DFT results

SiGe [I-4m2] | GFN1-xTB (tight binding) | volume: 17.9 Å³ per atom
germanium (Ge) | PBE | bulk modulus: 60 GPa [expt.: bulk modulus = 77 GPa (diamond cubic)]
ordered Sn₀.₅Ge₀.₅Se [Pmc2₁, orthorhombic], +1% [100] uniaxial strain | HSE06@PBE | theoretical smallest direct gap: 1.136 eV
Rb₃Co₂F₉ [P6₃/mmc, hexagonal] | r2SCAN | largest spin moment on one atom: 3.190 μB